crystal  symmetry  system  experiment  functional  remark  result
CsSr2O6I  R-3  -  -  SevenNet-l3i5+D3(BJ) (machine-learned potential)  -  GH 24.03 GPa; E_VRH 62.67 GPa; C11 107.4 GPa; C12 51.53 GPa; C13 20.32 GPa; C33 89.49 GPa
ScCo3B2  P6/mmm  uniaxial ε_[11-20] = +3%, ε⊥ = 0  -  DFT-r2SCAN  -  average distance from each atom to its closest neighbor 2.167 Å; minimum first-shell distance around Co 2.034 Å; longest Co–neighbour distance in the first coordination sphere 2.046 Å
CaHgNi4  F-43m  -  -  PET-OMat-S (machine-learned potential)  -  GH 50.17 GPa; E_VRH 131.3 GPa; C11 168.5 GPa; C12 87.00 GPa; C44 57.65 GPa; Hill-averaged Poisson ratio 0.308
Cu2CdGeSeSTe2  Cm  -  -  MACE-MPA-0 (machine-learned potential)  -  lowest zone-center optical phonon frequency (negative if imaginary) 46.43 1/cm
Cs2SnCl2I2  I4/mmm  (100) biaxial strain, ε = +1.6%  -  DFT-HSE06  -  atomic volume 45.0 Å3/atom
Mg4Cu3AgSb4  P-43m  -  -  DFT-r2SCAN  -  longitudinal sound velocity vl (polycrystalline) 4.561 km s⁻¹; shear sound speed (polycrystalline) 2.533 km s⁻¹; Debye temperature derived from elastic moduli 306.8 K
BaMgAg2In2  P-3m1  -  -  PET-MAD-S 1.6 (machine-learned potential)  -  C44 10.57 GPa; Hill-averaged Poisson ratio 0.338; longitudinal sound velocity vl (polycrystalline) 3.283 km s⁻¹; shear sound speed (polycrystalline) 1.624 km s⁻¹; Debye temperature derived from elastic moduli 182.4 K
Li2Pd3Zn  P4/mmm  -  -  MACE-MPA-0 (machine-learned potential)  -  ΔEf -0.50 eV/atom
In2Ga5P7  R3m  -  -  DFT-PBEsol  -  harmonic average of the effective mass of holes over crystal directions 0.234 m0; GH 44.67 GPa; E_VRH 112.5 GPa; C11 143.1 GPa; C12 46.63 GPa
Ta3Ti2CN4  P-6m2  constrained to the Ta3V2CN4 lattice  -  SCAN  -  calculated Eg 0.00 eV
ZrTiCSe  R3m  -  -  DFT-PBEsol  -  lattice parameter a 3.318 Å; unit cell dimension c 18.20 Å; ρ 6.605 g/cm³; average distance from each atom to its closest neighbor 2.318 Å
TlInCl2F4  C2/m  -  -  CAM-B3LYP  -  calculated direct band gap 5.505 eV
YCr2GeSi  I4mm  -  -  PBEsol+SOC  not the ground state  magnetization M 0.23 μB per atom
Mg3HgZn4S8  P3m1  -  -  PET-MAD-S 1.6 (machine-learned potential)  -  atomic volume 21.5 Å3/atom
Ta2MoCB2  Pm  -  -  DFT-r2SCAN  -  atomic volume 11.6 Å3/atom
double perovskite Ca2LaTaO6  -  -  -  DFT-r2SCAN  -  atomic volume 13.9 Å3/atom
TiSi2C3  P3m1  -  -  WC  doubtful  harmonic average of the effective mass of holes over crystal directions 0.742 m0
Cu2InBS4  I-4  -  -  CAM-B3LYP  -  calculated Eg 5.25 eV
Bi2O2Se  I4/mmm  -  volume 18.49 Å³/atom (diffraction)  optB88-vdW  -  atomic volume 19.6 Å3/atom
TiSi3C4  Pmm2  -0.5% biaxial strain in the (001) plane  -  MS1  -  strain-induced change in total energy 0.642 meV/atom; mean biaxial stress (tension positive) -1.779 GPa
YNiZn4  R3m  -  -  LAK  doubtful: it includes the strain energy of another functional's geometry  ΔEf -0.21 eV/atom
CoPtNiSi3  R3m  -  -  DFT-HSE06  -  atomic volume 13.4 Å3/atom
RbLiCdS2  P3m1  -  -  DFT-PBEsol  -  C13 21.06 GPa; C33 63.42 GPa; C44 21.78 GPa; Hill-averaged Poisson ratio 0.264; longitudinal sound velocity vl (polycrystalline) 4.099 km s⁻¹; shear sound speed (polycrystalline) 2.322 km s⁻¹
NbS  P-6m2  -  -  r2SCAN+rVV10  -  electronic DOS in a window of about ±0.2 eV centered on the Fermi energy 0.597 states/eV per atom; average Fermi velocity 5.793 10⁵ m/s